Formula  Space group  Case  Method  Remark  Result  experiment
K2YO6I  Fm-3m  (110) surface, 5.8 Å film  HSE12  -  theoretical Eg 4.24 eV  -
orthorhombic ordered InP0.5Sb0.5  Ima2  (0 1 0) facet, 11.0 Å thick  HISS+SOC  -  theoretical Eg 1.19 eV  -
tetragonal Ti2Pd9Al  P4/mmm  Zn_Al center, 1 of 4 replaced  PET-OMAD-S (machine-learned potential)  -  ΔE_sub 1.10 eV  -
trigonal InSiS3  P-31m  isolated sheet, 1L  HSE06+D3  -  ⟨dNN⟩ 2.237 Å; distance between the outermost atomic planes 3.349 Å; lattice constant a 6.196 Å  -
tetragonal Zr2VMnGe2  P-4m2  (0 0 1) facet, 21.2 Å thick  GGA-PBEsol  doubtful  net magnetic moment μ 0.28 μ_B/atom  -
cubic dinickel silicide (Ni2Si)  Fm-3m  -  DFT-LDA  doubtful: it includes the strain energy of another functional's geometry  E_f -0.38 eV atom⁻¹  Ni2Si (orthorhombic, Pnma): formation enthalpy = -34.1 kcal/mol (298 K)
tetragonal Mg4Pt5Al  P4/mmm  -  PET-OMAD-S (machine-learned potential)  -  mean atomic volume 15.1 Å³/atom  -
tetragonal Ca2TiPt3Si4  P-4m2  V_Si^{×} center (site 1 of 3), 40-atom supercell  TM  -  electronic density of states near the Fermi level (within about 0.4 eV) 0.493 states/eV per atom  -
rhombohedral Ga7AlAs7Sb  R3m  Sb_As^{×} center (site 3 of 7), 48-atom host supercell, chemical potentials taken from the elemental phases  GGA-PBEsol  -  defect formation enthalpy ΔHf 0.75 eV  -
tetragonal ordered Mo0.5W0.5O3  P4mm  -  r²SCAN  doubtful  hole eff. mass (directional harmonic avg.) 1.599 m_e  -
rhombohedral PtAgF6  R-3  -  r2SCAN+SOC  -  electronic density of states near the Fermi level (within about 0.4 eV) 0.667 states/eV per atom  -
trigonal Zr2TiS2Se4  P3m1  V_Se^{×} center (site 2 of 4), 36-atom host supercell, chemical potentials taken from the elemental phases  DFT-LDA  doubtful: it includes the strain energy of another functional's geometry  defect formation enthalpy ΔHf 3.51 eV  -
h-yttrium indium oxide  -  Fe_In center, 1 of 6 replaced  HSE  -  theoretical maximum bandgap in the neighbourhood of the Fermi energy 3.236 eV; theoretical energy gap between occupied and unoccupied states 3.236 eV; total spin moment ms of the cell 5 Bohr magnetons; maximum atom-resolved spin moment 4.105 Bohr magnetons  undoped YInO3 (P63cm): band gap = 3.8 eV (powder, diffuse reflectance edge)
Mg2BrI3  Pm  sheet, 1 layer  DFT-LDA  -  cleavage energy 0.17 J/m^2  -
RuFeIr4  Pmmm  -  HSE03  -  net magnetic moment μ 0.47 μ_B/atom  -
rhombohedral Pd3S2  R32  (10-11) facet, 13.1 Å thick  r²SCAN  -  work function 4.92 eV  -